Calculated properties

KLi<sub>2</sub>F<sub>3</sub> [I4/mmm] by PBEsol (remark: without LO-TO splitting) → highest zone-center phonon 491 cm⁻¹
Ag<sub>3</sub>AuSe<sub>2</sub> [R32], uniaxially strained by +2% along [11-20], zero transverse strain by PBEsol (remark: without LO-TO splitting) → highest zone-center phonon 198 cm⁻¹
wurtz-kesterite copper zinc silicon sulfide, uniaxially strained by +2% along [100], zero transverse strain by r2SCAN (remark: without LO-TO splitting) → highest zone-center phonon 499 cm⁻¹
TiNbAu [P4/nmm], at 4 GPa by HSE06 (remark: without LO-TO splitting) → highest zone-center phonon 268 cm⁻¹
Ca<sub>4</sub>Mg<sub>2</sub>SbAsBi<sub>2</sub> [Cm] by PET-MAD-S 1.6 (machine-learned potential) (remark: without LO-TO splitting) → highest zone-center phonon 267 cm⁻¹
chalcopyrite silver gallium telluride, uniaxial [110] strain of -1.5% by HSE06 (remark: without LO-TO splitting) → highest zone-center phonon 205 cm⁻¹
wurtzite indium arsenide by GFN1-xTB (tight binding) (remark: without LO-TO splitting) → highest zone-center phonon 232 cm⁻¹; vs experiment: InAs (P63mc): highest zone-centre phonon = 217.2 cm⁻¹ (nanostructure, 78 K, Raman scattering)
Ta<sub>3</sub>N [P-6m2] by HSE06 (remark: without LO-TO splitting) → highest zone-center phonon 584 cm⁻¹
Mg<sub>2</sub>SrS<sub>3</sub> [P-3m1] by PBEsol (remark: without LO-TO splitting) → highest zone-center phonon 354 cm⁻¹
B5N4As [I-4] by GFN1-xTB (tight binding) (remark: without LO-TO splitting) → highest zone-center phonon 1030 cm⁻¹
Ti4MoWAl6 [C2/m] by r2SCAN (remark: without LO-TO splitting) → highest zone-center phonon 364 cm⁻¹
Cd<sub>4</sub>HgS<sub>4</sub>Te [Imm2], (001) plane strained biaxially by +1% by PBEsol (remark: without LO-TO splitting) → highest zone-center phonon 270 cm⁻¹